{"formula": "Sc3In2N5", "sg": "C2/m", "case": "(110) surface, 9.1 Å film", "xc": "WC", "ionization potential [eV]": 3.72}
{"formula": "LiZnP", "case": "(110) film, about 8 Å thick", "xc": "HSE06@PBE", "ionization potential [eV]": 4.55}
{"formula": "Na2Be2O3", "sg": "P21/c, No. 14", "case": "(0 0 1) face, 9.8 Å thick layer", "xc": "DFT (r2SCAN)", "ionization potential [eV]": 4.91}
{"formula": "InGaAl2Sb4", "sg": "Cm, No. 8", "case": "(0 1 0) face, 6.6 Å thick layer", "xc": "DFT (r2SCAN)", "ionization potential [eV]": 4.94}
{"formula": "2H-AlP", "case": "(10-10) face, 6.7 Å thick layer", "xc": "hybrid DFT (HSE06)", "ionization potential [eV]": 6.26}
{"formula": "CdP4", "sg": "P21/c, No. 14", "case": "(0 1 0) face, 5.1 Å thick layer", "xc": "revPBE+D3(BJ)", "remark": "doubtful: the cells may differ in a second way, such as a distortion that only some of them made, so their differences needn't come from the stated change", "ionization potential [eV]": 5.10}
{"formula": "Cu2NI", "sg": "C2, No. 5", "case": "(1 0 0) face, 4.7 Å thick layer", "xc": "RPBE", "ionization potential [eV]": 5.34}
{"formula": "CuGaS2", "sg": "Pmn21, No. 31", "case": "(1 0 0) face, 7.5 Å thick layer", "xc": "PW91", "ionization potential [eV]": 5.43}
{"formula": "ZrSiC2", "sg": "P63mc, No. 186", "case": "(10-10) face, 14.3 Å thick layer", "xc": "DFT-PBE", "ionization potential [eV]": 3.20}
{"formula": "beta-Sn3N4", "case": "(0001) face, 6.9 Å thick layer", "xc": "DFT-PBE", "ionization potential [eV]": 5.81, "experimental value": "Sn3N4 (Fd-3m): ionisation energy = 5.9 eV (film)"}
{"formula": "Li2CaSiO4", "sg": "I-42m, No. 121", "case": "(1 0 0) face, 7.5 Å thick layer", "xc": "BLYP+D3(BJ)", "ionization potential [eV]": 6.68}
{"formula": "Zn3SeTe2", "sg": "P3m1, No. 156", "case": "(11-20) face, 6.3 Å thick layer", "xc": "DFT-PBEsol", "ionization potential [eV]": 5.35}
{"formula": "Sb2Se2Te", "sg": "R-3m, No. 166", "case": "atomically thin sheet, 1 ML", "xc": "r2SCAN+rVV10", "ionization potential [eV]": 5.60}
{"formula": "perovskite CdSnO3", "case": "(0 0 1) face, 8.3 Å thick layer", "xc": "r2SCAN+D3(BJ)", "ionization potential [eV]": 6.88}
{"formula": "zinc-blende AlSb", "case": "(1 1 0) face, 10.9 Å thick layer", "xc": "DFT-PBEsol", "ionization potential [eV]": 4.88, "experimental value": "ionisation energy = 5.22 eV ((110) face)"}
{"formula": "KInS2", "sg": "R-3m, No. 166", "case": "(11-20) face, 7.8 Å thick layer", "xc": "DFT (LDA)", "ionization potential [eV]": 5.27}
{"formula": "SrCa2F6", "sg": "I4/mmm, No. 139", "case": "(1 0 0) face, 5.9 Å thick layer", "xc": "HSE06@PBE", "ionization potential [eV]": 8.18}
{"formula": "Sn2Ge2SeTe3", "sg": "Pm", "case": "sheet, 2 layers", "xc": "rev-vdW-DF2", "remark": "doubtful", "ionization potential [eV]": 3.92}
{"formula": "BaCO3", "sg": "Pnma, No. 62", "case": "(0 0 1) face, 13.3 Å thick layer", "xc": "PBE+D3(BJ)", "ionization potential [eV]": 3.99}
{"formula": "CuPt-ordered In0.5Ga0.5P", "sg": "R3m, No. 160", "case": "(11-20) face, 8.1 Å thick layer", "xc": "DFT-PBEsol", "ionization potential [eV]": 5.27}
{"formula": "Bi2Te3", "sg": "R-3m, No. 166", "case": "atomically thin sheet, 2 monolayers", "xc": "revPBE+D3(BJ)", "ionization potential [eV]": 4.70, "experimental value": "Bi2Te3 (R-3m): ionisation energy = 5.3 eV (photoemission threshold)"}
{"formula": "ordered InP0.4As0.6", "sg": "R3m, No. 160", "case": "(11-20) face, 8.5 Å thick layer", "xc": "DFT (r2SCAN)", "ionization potential [eV]": 5.26}
{"formula": "AlBN2", "sg": "P3m1, No. 156", "case": "(11-20) face, 10.0 Å thick layer", "xc": "HSE06@PBE", "ionization potential [eV]": 5.87}
{"formula": "ZnO", "case": "(10-10)-oriented film, approximately 11 Å thick, with Mg on the outermost Zn sites", "xc": "DFT-PBE", "ionization potential [eV]": 5.10}